## ordered CdS0.5Se0.5 [R-3m, #166]
DFT (r2SCAN) results
remark: doubtful
average DOS within approximately ±0.4 eV of the Fermi level: 0.055 states/eV per atom

## Na3As-type Na3Sb, Zn_Na (11-fold site), 1 in 18
DFT (PBEsol) results
substitutional energy: 1.39 eV

## Li3Al2 [R-3m, #166], (0001)-oriented surface, 4.7 Å film
DFT (r2SCAN) results
average DOS within approximately ±0.2 eV of the Fermi level: 0.560 states/eV per atom

## ordered SnS0.5Se0.5 [R-3m, #166], Sb_Se, 1 in 7
DFT (r2SCAN) results
calculated occupied-unoccupied gap: 0.000 eV

## trirutile-type MgTa2O6, (100)-oriented surface, 9.5 Å film
DFT (PBEsol) results
avg. NN distance rNN: 1.921 Å
slab thickness between the outermost nuclei: 9.208 Å
minimum interatomic distance: 1.814 Å

## Ag [Fm-3m], neutral Ag vacancy, 27-atom cell
DFT (PBEsol) results
remark: doubtful
average DOS within approximately ±0.4 eV of the Fermi level: 0.337 states/eV per atom

## ordered Ge0.5Si0.5O2 [C2221, #20], Bi_Ge, 1 in 4
DFT (r2SCAN) results
remark: doubtful: it includes the strain energy of another functional's geometry
substitutional energy: 3.70 eV

## Mg2Zn4S3Se3 [P3m1, #156], Cu_Zn (site 2 of 4), 1 in 12
DFT (LDA) results
remark: doubtful: it includes the strain energy of another functional's geometry
substitutional energy: 1.79 eV

## ordered AlP0.75As0.25 [Cm, #8], (010)-oriented surface, 7.8 Å film
rSCAN results
calculated electronic band gap: 1.61 eV

## Al2In2GaAs5 [Pm]
DFT (PBE) results
remark: doubtful: it includes the strain energy of another functional's geometry
enthalpy of mixing ΔH_mix from the R3m end members In4GaAs5 and Al4GaAs5: 9.002 meV atom⁻¹

## ordered AlP0.5As0.5 [P3m1, #156], Sn_As, 1 in 9
DFT (PBEsol) results
calculated widest band gap in the vicinity of the Fermi level: 1.026 eV
calculated occupied-unoccupied gap: 0.000 eV

## SnBiSbTe4 [R3m, #160]
rev-vdW-DF2 results
lattice parameter a: 4.404 Å
unit cell dimension c: 41.68 Å

## NbAs2 [C2/m]
DFT (PBE) results
lattice parameter a: 9.448 Å
b: 3.415 Å
unit cell dimension c: 7.873 Å
ρ: 7.290 g/cc
avg. NN distance rNN: 2.630 Å
angle between the a and c axes of the conventional cell: 119.4 °
lab value: a = 9.402, b = 3.395, c = 7.821 Å (powder X-ray diffraction, on the paper's own axes), density = 7.41 g/cm³ (monoclinic)

## ordered TiGa0.5Al0.5 [P4/mmm, #123], (110)-oriented surface, 6.0 Å film
DFT (PBE) results
work function Φ: 4.05 eV

## InAlGa2O6 [R3, #146]
DFT (PBE) results
atomic volume: 10.5 Å^3/atom

## Ge2PBr [Pmn21, #31]
rev-vdW-DF2 results
hole eff. mass (directional harmonic avg.): 0.421 m0